Computed values

## KAgZrSe3 in Cmcm
PBE results
volume per atom: 26.3 Å3/atom

## Cs2CuAlBr6 in C2
PBE results
ΔHf: -1.30 eV/atom

## CsMnBr3 in Pm-3m
r2SCAN+U+rVV10 results
ΔHf: -1.62 eV/atom

## AlSi3As in Cc
HSEsol results
theoretical energy band gap: 1.07 eV

## KAuTe in P63/mmc
PBE+D3 results
volume per atom: 30.4 Å3/atom
observed: volume 30.36 Å³/atom (diffraction)

## monocarboaluminate (Ca4Al2(CO3)(OH)12·5H2O)
r2SCAN+rVV10 results
density: 2.28 g/cm^3
ΔE vs. competing phases: -6 meV atom⁻¹
E_coh per atom: 4.47 eV/atom
observed: density 2.17 g/cm³ (monocarboaluminate)

## δ-TiH2 in Fm-3m
r2SCAN results
ΔHf: -0.54 eV/atom
observed: formation enthalpy -144 kJ/mol (cubic, 298 K)

## KTl2Ag3S3 in R-3c
r2SCAN+rVV10 results
density: 6.73 g/cm^3
ΔE vs. competing phases: 19 meV atom⁻¹
E_coh per atom: 3.16 eV/atom

## Sr2NiIrO6 in C2/m
r2SCAN results
magnetic moment: 0.00 μ_B/atom

## Cr2VO6 in P42/mnm
r2SCAN results
ΔHf: -2.36 eV/atom

## BaYb3O4 in Pm-3m
r2SCAN results
density: 9.46 g/cm^3
ΔE vs. competing phases: 208 meV atom⁻¹
E_coh per atom: 5.30 eV/atom

## CuHgSbSe3 in Cmc21
r2SCAN+rVV10 results
theoretical energy band gap: 0.64 eV

## V2WRuP4 in P21
r2SCAN results
ΔHf: -0.69 eV/atom

## GdNiIn2 in Cmcm
r2SCAN results
density: 8.86 g/cm^3
ΔE vs. competing phases: -22 meV atom⁻¹
E_coh per atom: 3.87 eV/atom
total DOS at the Fermi energy: 0.43 per eV per atom

## CeNi5As3 in Cmcm
r2SCAN results
maximum local magnetic moment: 1.02 μ_B
magnitude of the spin polarisation P at the Fermi energy: 0.0 %

## FePd3H in Pm-3m
r2SCAN results
volume per atom: 12.1 Å3/atom

## Ra(PF6)2 in R-3m
r2SCAN+rVV10 results
theoretical energy band gap: 8.37 eV

## HgPdCl6 in R-3
r2SCAN+rVV10 results
density: 4.75 g/cm^3
E_coh per atom: 2.28 eV/atom

## ThCr2Si2-type LaCo2Si2 in I4/mmm
r2SCAN results
E_coh per atom: 5.19 eV/atom

## SmPt2In7 in I4/mmm
r2SCAN results
remark: 4f moments left out
magnetic moment: 0.00 μ_B/atom

## Rb2Mn2HF5 in Cm
r2SCAN+U results
maximum local magnetic moment: 4.22 μ_B
magnetization: 0.00 T
FM stabilisation energy against the most favourable competing order: -27 meV per magnetic atom

## Gd2FeI2 in R-3m
r2SCAN+rVV10 results
remark: the magnetic order is undecided
magnetic moment: 0.00 μ_B/atom

## ScPtBi in F-43m
r2SCAN results
ΔHf: -1.06 eV/atom

## Ba3Sb2 in P-3m1
HSE06 results
theoretical smallest direct gap: 1.13 eV